With r²SCAN, we obtain for SrN6 [P21/m] (+1.5% uniaxial strain along [100]) a V/N of 14.4 Å3/atom. With r²SCAN, we obtain for CaAu5Ga2 [Immm] a V/N of 19.7 Å3/atom. With r²SCAN, we obtain for In₂AlPAs₂ [P3m1, #156] a V/N of 25.6 Å3/atom. Calculations on BaSr2GaO4F [I4/mcm] with HSE06 yield a V/N of 15.2 Å3/atom. With PBEsol, we obtain for FeWP₂ [P6₃/mmc, #194] a V/N of 12.9 Å3/atom. As measured, unstrained Ti (P63/mmc) has a volume of 17.66 Å³/atom (diffraction). With r2SCAN-L, we obtain for alpha-titanium [P6₃/mmc, #194] (under biaxial strain of -0.5% in the (112̄0) plane) a V/N of 17.2 Å3/atom. With r²SCAN, we obtain for In₂Ga₂N₃As [P3m1, #156] (uniaxial [0001] strain of -1.6%) a V/N of 16.0 Å3/atom. With SevenNet-0 (machine-learned potential), we obtain for Ca₄H₆BrCl [C2/m, #12] (uniaxial [010] strain of -3%) a V/N of 14.6 Å3/atom. Calculations on HfNb₂N [P4/nmm, #129] with r2SCAN-L yield a V/N of 15.1 Å3/atom. With optB88-vdW, we obtain for Nb5Cr [Cmmm] a V/N of 17.0 Å3/atom. With PET-MAD-S 1.6 (machine-learned potential), we obtain for CdSiN2 [I-42d] (+2.4% biaxial strain in the (001) plane) a V/N of 11.9 Å3/atom. Calculations on Ni₃Pt₄Cu [P4/mmm, #123] (P = 5 GPa) with r²SCAN (remark: doubtful) yield a V/N of 12.9 Å3/atom. Calculations on LaCuSe3 [R-3c] with r²SCAN yield a V/N of 22.5 Å3/atom. Calculations on Fe₄Pt₃Ni [C2/m, #12] with EAM (force field) yield a V/N of 12.3 Å3/atom. Measurements on unstrained Ti3Al (P63/mmc) find a volume of 16.72 Å³/atom (300 K, diffraction). Calculations on alpha2-trititanium aluminide (under biaxial strain of -1.2% in the (101̄0) plane) with r²SCAN yield a V/N of 16.3 Å3/atom. Measurements on unstrained BiNbO4 (P-1) find a volume of 13.55 Å³/atom (diffraction). With SevenNet-l3i5 (machine-learned potential), we obtain for BiNbO4 [C2/c] (+1.5% biaxial strain in the (010) plane) a V/N of 14.0 Å3/atom.